DFT results

| formula | symmetry | system | measured | functional | remark | cell volume per atom [Å3/atom] |
|---|---|---|---|---|---|---|
| WTiN2 | P3m1 | -0.8% strain applied along the [1-100] axis | - | GGA-PBEsol | - | 11.7 |
| CoPbC2O6 | R-3m | - | - | GGA-PBEsol | - | 11.4 |
| AlHg2AuS4 | I-42m | - | - | PET-OMat-S (machine-learned potential) | - | 24.0 |
| InPt2Ca2 | C2/c | +1.5% (100) biaxial strain | - | HSE | - | 23.2 |
| NbS2 | P-6m2 | - | - | rev-vdW-DF2 | - | 19.0 |
| Ir2TiB4 | Immm | - | - | r²SCAN | - | 9.5 |
| In2PAs | P3m1 | - | - | GGA-PBEsol | - | 26.8 |
| In2Zn3Se6 | R3 | +1.5% strain applied along the [11-20] axis | - | GGA-PBEsol | - | 25.2 |
| RuTa | P4/mmm | +1% (100) biaxial strain | unstrained RuTa (P4/mmm): volume 15.96 Å³/atom (diffraction) | DFT-LDA | - | 15.4 |
| PtWS4 | P-3m1 | - | - | r2SCAN+rVV10 | - | 18.8 |
| SnRu8Zr4Ge3 | Pm-3m | - | - | PET-OMat-S (machine-learned potential) | - | 15.9 |
| Rh13Cr3 | Amm2 | under 4 GPa | - | r²SCAN | doubtful | 13.4 |
| C26H26S2 | P-1 | under 3 GPa | C26H26S2 (P-1) at ambient pressure: volume 9.44 Å³/atom (120 K, diffraction) | r2SCAN+D3(BJ) | - | 7.8 |
| Hg2Cd2MgSe5 | C2/m | - | - | GGA-PBEsol | - | 22.4 |
| SbOBr | P4/nmm | +4.5% (001) biaxial strain | - | vdW-DF-cx | doubtful: it relaxed to a cell whose proportions differ from the given one's by over 8% | 20.3 |
| GaNi4Ca4 | C2/m | - | - | HISS | - | 20.5 |
| ordered Zn4Al0.5Ga0.5 | C2/m | -1% (001) biaxial strain | - | GGA-PBEsol | - | 14.5 |
| HfRb4O4 | I-42m | - | - | HSE | - | 30.1 |
| Si3C2Ge | C222 | at 6 GPa | - | PET-OMAD-S (machine-learned potential) | - | 12.8 |
| SnY4Mg3 | R-3m | - | - | r²SCAN | - | 26.9 |
| SnRb2H5F | I4mm | +2.25% strain applied along the [100] axis | - | HSE | - | 18.2 |
| CoVTa5Sb | Pmm2 | - | - | r2SCAN+rVV10 | - | 16.7 |
| SrHOCl | P63mc | - | - | HSE | - | 18.8 |
| GePbC | I41md | - | - | HSE | - | 20.6 |